Simulation summary

Task: estimate the rev-vdW-DF2 result for trigonal PdWS₃Se in P3m1 (3 GPa).
Answer: volume 17.9 Å³/atom

Q: What does DFT-PBE give for InN in F-43m (-2% uniaxial strain along [111])?
A: The volume is 15.8 Å³/atom.
In experiments on unstrained InN (P63mc), the volume is 15.39 Å³/atom (diffraction).

Task: estimate the MS2 result for tetragonal TiMoRu₂ in P4/mmm.
Answer: volume 14.4 Å³/atom

Q: What does PBE+D3(BJ) give for hexagonal molybdenum(III) bromide in P6₃/mcm ((101̄0) plane strained biaxially by +1.6%)?
A: The volume is 28.7 Å³/atom.
Experiment gives unstrained MoBr3 (Pmmn) a volume of 28.70 Å³/atom (298 K, diffraction).

Task: estimate the PET-OMat-S (machine-learned potential) result for monoclinic ordered PtGe₀.₅Si₀.₅ in P2₁/m.
Answer: volume 16.1 Å³/atom

Task: estimate the Tersoff (force field) result for Ge3Si in P-6m2 (-2% uniaxial strain along [0001]).
Answer: volume 21.7 Å³/atom

Q: What does Tersoff (force field) give for wurtzite GaN in P63mc (at 5 GPa)?
A: The volume is 11.1 Å³/atom.
Measurements on GaN (P63mc) at ambient pressure find a volume of 11.52 Å³/atom (diffraction).

Q: What does revPBE give for δ-niobium mononitride?
A: The volume is 10.9 Å³/atom.
Measurements on it find a volume of 10.52 Å³/atom (diffraction).